Simulation summary

formula & symmetry & case & theory & remark & result & experiment \\
\hline
C16H20S2 & P-1, #2 & - & rVV10 & doubtful: the cell isn't fully relaxed; without LO-TO splitting & highest-frequency Γ mode without LO–TO splitting 3126 1/cm & - \\
CaFeF5 & Immm, #71 & - & r²SCAN & - & formation energy per atom -3.28 eV per atom & - \\
Rh8Au & I4/mmm, #139 & - & SevenNet-l3i5 (machine-learned potential) & - & lowest zone-centre optic mode frequency (negative when imaginary) 87.73 1/cm & - \\
ScKSnS4 & Imma & - & r2SCAN+D3(BJ)-ATM & - & average electron effective mass 0.29 m_e & - \\
BaSrZrMnO6 & F-43m, #216 & up-up-down spin configuration & GGA-PBEsol & - & net spin moment 0.10 μB/atom & - \\
cadmium metastannate (CdSnO3) & R-3c, #167 & -1% isotropic strain within the (0001) plane & r²SCAN & - & cell length a 5.515 angstrom; lattice parameter c 13.98 angstrom; volumetric mass density 7.553 g/cm^3; average distance from each atom to its closest neighbor 2.080 angstrom; smallest first-neighbour distance of tin 2.057 angstrom; longest Sn–X distance (X = first-shell neighbor) 2.057 angstrom & unstrained CdSnO3 (perovskite type, Pnma): density = 7.615 g/cm³ (X-ray cell volume) \\
CuAu5In2 & Pmm2, #25 & -2% isotropic strain within the (010) plane & GGA-PBEsol & - & V/N 17.2 Å3/atom & - \\
Mo5W4Al & P4/mmm, #123 & - & EAM (force field) & without LO-TO splitting & highest-frequency Γ mode without LO–TO splitting 273 1/cm & - \\
C6H4BrAsO2 & P1, #1 & at p = 2 GPa & rVV10 & - & average electron effective mass 1.27 m_e & - \\
tetrataenite (FeNi) & - & - & TPSS & - & calculated band gap 0.00 eV & - \\
open-framework silicon (Si24) & - & [010], [100] shear strain component = +1.12% & HSE & - & calculated direct band gap 1.121 eV; energy relative to the unstrained structure 0.460 meV/atom; shearing stress (τ) 0.609 GPa & unstrained Si (Cmcm): smallest direct gap = 1.51 eV (single crystal, optical absorption) \\
RhSnS & P21/c, #14 & - & MS-PBEl & - & energy at which optical absorption first reaches 10 per micrometre 0.976 eV; optical reflectance for 589 nm light 48.58 %; refractive index n (λ = 589 nm) 4.508; extinction coefficient κ (λ = 589 nm) 2.176; refractive index n (λ = 193 nm) 1.478; extinction coefficient κ (λ = 193 nm) 1.967 & - \\